Computed values

AlAg2Sr (Cmcm) by PET-OMat-S (machine-learned potential) -> K0 37 GPa
RhFeTi2 (Fm-3m) by optPBE-vdW -> mean density of states in a window of roughly ±0.4 eV centred on EF 0.996 states/eV per atom, spin polarization P close to the Fermi level 20.78 %, largest on-site spin moment 0.934 μB, magnetocrystalline anisotropy energy (MAE, easy axis positive) 0.000 meV atom⁻¹, K_MCA (> 0 for an easy axis) 0.000 MJ/m³, μ_orb of the most magnetic element 0.013 μB
Ag2CuNi (Cmmm), 1 + 1 superlattice by PBEsol -> mean density of states in a window of roughly ±0.4 eV centred on EF 0.680 states/eV per atom
Nb5RuGe2 (P-4m2) by r²SCAN+D3(BJ)-ATM -> mean atomic volume 16.2 Å^3/atom
Cr3Si-type PtTi3 by MACE-MPA-0 (machine-learned potential) -> mean atomic volume 15.9 Å^3/atom [measured: volume = 15.91 Å³/atom (diffraction)]
HfZrTeSe (Pm), 1 + 1 superlattice by MACE-MPA-0 (machine-learned potential) -> Hill-averaged shear modulus GH 40.59 GPa, VRH Young's modulus 106.7 GPa, Γ-point frequency of the computational cell's topmost phonon branch 181.4 cm⁻¹, Poisson's ratio νH in the Hill approximation 0.314, longitudinal sound speed in the polycrystalline material 4.117 km s⁻¹, shear sound speed (polycrystalline) 2.143 km s⁻¹
Cr2V5Nb5 (Pmma), 2/2 superlattice by optPBE-vdW -> calculated energy band gap 0.00 eV
AuSrP (I-4m2) by LDA -> calculated energy band gap 0.00 eV
NbTiC (P-3m1), 2/2 superlattice by PBEsol -> mean atomic volume 13.3 Å^3/atom
VMoC2 (P3m1), 4 + 4 superlattice by PET-OMat-S (machine-learned potential) -> mean atomic volume 9.9 Å^3/atom
Pd2Pb2SeS (P21), 4 + 4 superlattice by PBEsol -> mean density of states in a window of roughly ±0.4 eV centred on EF 0.310 states/eV per atom
YSn (Cmcm) by r²SCAN+D3(BJ) (remark: doubtful: it includes the strain energy of another functional's geometry) -> formation enthalpy -0.91 eV per atom
Ga2WNb2Ta (P4mm), 1/1 superlattice by OFR2 -> reflectivity R(λ = 589 nm) 53.43 %, n at 589 nm 3.862, 589 nm extinction coefficient 3.087, n at 193 nm 1.755, 193 nm extinction coefficient 2.940
Nb4ScZrHf2 (Cmm2), 1/1 superlattice by HSE06 -> mean density of states in a window of roughly ±0.4 eV centred on EF 1.087 states/eV per atom
Ga2Zn2Y (P4/nmm) by SCAN -> calculated energy band gap 0.00 eV
BiZnSrNa (F-43m) by HSEsol -> calculated energy band gap 0.40 eV